{"compound": "vacancy-ordered double perovskite PtCs₂Br₆", "system": "(110) face, 11.3 Å film", "method": "BLYP", "calculated E_gap [eV]": 1.3, "experiment": "bulk PtCs2Br6 (Fm-3m): optical gap 1.88 eV (powder)"}
{"compound": "Ca2Y2CAs2", "space_group": "P-6m2", "method": "AM05", "remark": "doubtful: the average over energy may be far from the value at the Fermi level itself, and can even change the other way", "electronic density of states near the Fermi level (within about 0.4 eV) [states/eV per atom]": 0.173}
{"compound": "ordered InAs₀.₇₅P₀.₂₅", "space_group": "P-43m, no. 215", "method": "PET-OMat-S+D3(BJ) (machine-learned potential)", "atomic volume [A^3/atom]": 28}
{"compound": "α-CdSO₄", "system": "phosphorus substitutional on oxygen (P_{O}) (site 3 of 3), 1 in 16", "method": "PBEsol", "net spin magnetic moment per cell [μ_B]": 1, "largest atomic spin magnetic moment [μ_B]": 0.325}
{"compound": "TiN", "system": "(001) face, 8.5 Å film", "method": "RPBE", "electronic density of states near the Fermi level (within about 0.2 eV) [states/eV per atom]": 0.530}
{"compound": "NbTaO₅", "space_group": "Pmn2₁, no. 31", "method": "PBEsol", "calculated smallest valence-to-conduction band gap at the same k-point [eV]": 2.784}
{"compound": "Mo₂Nb", "system": "thin (10-10)-oriented layer, about 12 Å thick ({211} on the underlying cubic axes), with Re for the outermost Mo", "method": "LDA", "E_vac − EF [eV]": 4.7}
{"compound": "MnP-type NiSi", "space_group": "Pnma, no. 62", "system": "(001) face, 8.3 Å film", "method": "AM05", "remark": "doubtful: it includes the strain energy of another functional's geometry", "surface energy [J/m²]": 2.3}
{"compound": "CdBaAsF", "space_group": "P4/nmm, no. 129", "system": "(100) face, 4.4 Å film", "method": "PBEsol", "ionization potential [eV]": 3.7}
{"compound": "rock-salt SrTe", "space_group": "Fm-3m", "system": "(110) surface, 14.0 Å film", "method": "PBE", "EA [eV]": 2.2, "experiment": "SrTe (Fm-3m): electron affinity 2.4 eV (temperature dependence of conductivity and thermionic emission)"}
{"compound": "Ca₆As₃Br₂Cl", "space_group": "P31m, no. 157", "method": "HSE06@PBE", "calculated E_gap [eV]": 2.4}
{"compound": "GaZr₂Sb", "space_group": "Amm2, no. 38", "method": "PET-OMAD-S (machine-learned potential)", "heat of formation [eV per atom]": -0.7}
{"compound": "ZrSSe", "space_group": "P-3m1, no. 164", "system": "ultrathin sheet, 4 layers", "method": "HSE06", "EA [eV]": 5.0}
{"compound": "ZnGeO₃ ilmenite", "method": "PBE", "unit-cell parameter a [Å]": 5.041, "lattice constant c [Å]": 14.07, "experiment": "a = 4.957, c = 13.86 Å (ilmenite type, high-pressure phase)"}
{"compound": "ferroelectric LiTaO3", "space_group": "R3c", "system": "(11-20) surface, 10.3 Å film", "method": "PBEsol", "calculated E_gap [eV]": 3.4, "experiment": "bulk LiTaO3 (R3c): band gap 4.71 eV (UV absorption edge)"}
{"compound": "TaMnO₄", "space_group": "C2/m, no. 12", "method": "PBE", "heat of formation [eV per atom]": -2.3}